DFT results

[DFT-PBEsol] Mo3Ta3N4(110) surface (P4mm), film thickness 6.4 Å: E_vac − EF = 3.72 eV
[DFT (LDA)] CrB-type MoB(001) surface, film thickness 9.2 Å: E_vac − EF = 4.45 eV
[DFT-PBEsol] D022 VNi3 (I4/mmm), (100) surface, 5.2 Å film: E_vac − EF = 4.74 eV
[optB88-vdW] ZrTiSi2 (Pmc21), (010) surface, 5.2 Å film: E_vac − EF = 4.23 eV
[DFT (LDA)] PtMo, (001)-oriented slab, ~10 Å thick ({10-10} of the parent hexagonal lattice): E_vac − EF = 5.38 eV
[DFT (LDA)] L10 HgPd(110) surface, film thickness 10.6 Å: E_vac − EF = 4.84 eV
[DFT-PBE] WMoSi4 (C2/m), (100) surface, 11.7 Å film: E_vac − EF = 4.56 eV
[DFT-PBEsol] HfW (Pm-3m), (110) surface, 11.6 Å film: E_vac − EF = 4.41 eV
[r2SCAN+rVV10] B11 AgZr(001) surface (P4/nmm), film thickness 19.6 Å: E_vac − EF = 4.13 eV
[vdW-DF-cx] Al3AuLa(100) surface (I4mm), film thickness 6.5 Å: E_vac − EF = 3.66 eV
[DFT-HSE06] SbVSe4, 2D sheet (remark: doubtful: this k-mesh is coarse for a metal): E_vac − EF = 5.84 eV
[DFT-r2SCAN] C3Si5(11-20) surface (R3m), film thickness 7.9 Å: E_vac − EF = 4.83 eV
[DFT (LDA)] MgAl (Fd-3m), (001) surface, 4.2 Å film: E_vac − EF = 3.81 eV
[DFT-PBE] bcc Fe(110) surface (Im-3m), film thickness 17.7 Å: E_vac − EF = 4.59 eV [experiment: work function = 5 eV (single crystal, (110) face)]
[DFT-r2SCAN] fluorite-type CoSi2(111) surface (Fm-3m), film thickness 12.4 Å: E_vac − EF = 5.17 eV [experiment: CoSi2 (Fm-3m): work function = 4.4 eV (approximate mid-value of reported values)]
[DFT-PBEsol] ordered CdS0.5Se0.5(110) surface (P4/mmm), film thickness 8.3 Å: E_vac − EF = 5.12 eV
[DFT-PBEsol] WTa(010) surface (Cmmm), film thickness 6.9 Å: E_vac − EF = 4.90 eV
[r2SCAN+rVV10] SnMoS4 (Pmmn), sheet, 2 layers: E_vac − EF = 6.10 eV
[DFT-PBE] Cu2Pt(11-20) surface (P-3m1), film thickness 4.0 Å: E_vac − EF = 4.83 eV
[RPBE] C, boron on a lattice site in a sheet, 1 in every 32 substituted: E_vac − EF = 4.94 eV
[DFT-PBEsol] Ag(111) surface, film thickness 21.1 Å: E_vac − EF = 4.55 eV [experiment: work function = 4.6 eV (fcc, (111) face, 300 K, UPS secondary electron cutoff)]
[DFT-r2SCAN] Pt8Ti(001) surface (I4/mmm), film thickness 3.9 Å: E_vac − EF = 5.53 eV
[DFT-r2SCAN] α-VSr2O4(001) surface (I4/mmm), film thickness 18.8 Å (remark: doubtful): E_vac − EF = 2.03 eV
[DFT-PBEsol] Cu2Sb, (001)-oriented slab, slab thickness of about 12 Å: E_vac − EF = 4.61 eV
[DFT (LDA)] AlCu2Co2(110) surface (Imm2), film thickness 6.2 Å: E_vac − EF = 4.93 eV
[PBE+D3] S phase (Al2CuMg), (010)-oriented surface, film thickness 4.6 Å: E_vac − EF = 3.74 eV
[vdW-DF-C09] ordered Sc0.5In0.5N(10-10) surface (R-3m), film thickness 4.7 Å: E_vac − EF = 4.36 eV
[DFT-r2SCAN] PdSe (P63/mmc), (11-20) surface, 5.7 Å film: E_vac − EF = 5.03 eV
[DFT-PBEsol] Co3Fe2(001) surface (C2/m), film thickness 11.9 Å: E_vac − EF = 4.44 eV
[DFT-PBEsol] AlSc2(10-10) surface (P6_3/mmc), film thickness 8.4 Å: E_vac − EF = 3.68 eV
[DFT (LDA)] NbSe2 (P63/mmc), sheet, 3 layers: E_vac − EF = 5.87 eV [experiment: NbSe2 (P63/mmc): work function = 5.9 eV]
[DFT-PBE] ordered Ta0.5Nb0.5Al3(010) surface (C2/m), film thickness 5.8 Å: E_vac − EF = 4.40 eV